Calculated properties

Compound  Symmetry  Theory  Volume [Å3/atom]  experiment
La16MgNi7Ir8O48  #2  r2SCAN+U  12  -
CaAgBi2  #129  r2SCAN+rVV10  27  -
LiMnVO4  #63  r2SCAN+U  11  volume 11.45 Å³/atom (297 K, diffraction)
Ca3V2O7  Cmc21  DFT-r2SCAN  11  -
BaMg8Zn15S24  #1  r2SCANh  21  -
CsTmHgS3  #63  r2SCAN+rVV10  27  -
Cs2CuNbSe4  Fddd  r2SCAN+rVV10  33  volume 33.39 Å³/atom (293 K, diffraction)
CuFeO3  #148  r2SCAN+U+rVV10  10  -
ZrPd2Cu  I4/mmm  DFT-r2SCAN  15  -
Sr2Pd  #62  DFT-r2SCAN  33  -
Mg8FeAl15O32  #166  DFT-r2SCAN  10  -
LuSeBr  #59  optB86b-vdW  29  -
Pt3Cu  #65  MS2  14  -
K2CdGeTe4  I-42m  DFT-r2SCAN  34  -
Ag8CuHg4Ge3O16  #1  DFT-r2SCAN  14  -
Ag2Cd(CO3)2  #148  DFT-HSE06  13  -
Sr3Mg2In9  #71  DFT-r2SCAN  28  -
NaTlO2  #166  vdW-DF-cx  14  -
Fe4Rh3  #166  DFT-r2SCAN  13  -
Sr11CdV24O72  Pm  DFT-r2SCAN  12  -
Ni2CoTi3(PO4)6  R3  r2SCAN+U  12  -
Sc3Ir5Si2  #127  DFT-r2SCAN  16  -
NiCd4Zn3Sn8Sb16  I-4  r2SCANh  32  -
Y3C  #164  vdW-DF3-opt2  25  -
Ba5Cd2Sb4O2  #12  r2SCAN+rVV10  30  volume 29.47 Å³/atom (200 K, diffraction)
Tm4N3S  #166  DFT-HSE06  15  -
TaPtTe5  #51  r2SCAN+D4  30  -
Zr2CN  #166  DFT-PBEsol  12  -
Pd2SbTe  #187  r2SCAN+rVV10  21  -
LaScSi3  #63  r2SCAN+rVV10  20  -
BaAuGa  #198  r2SCAN+rVV10  28  -
BaTb2PdO5  #127  DFT-r2SCAN  14  volume 14.06 Å³/atom (diffraction)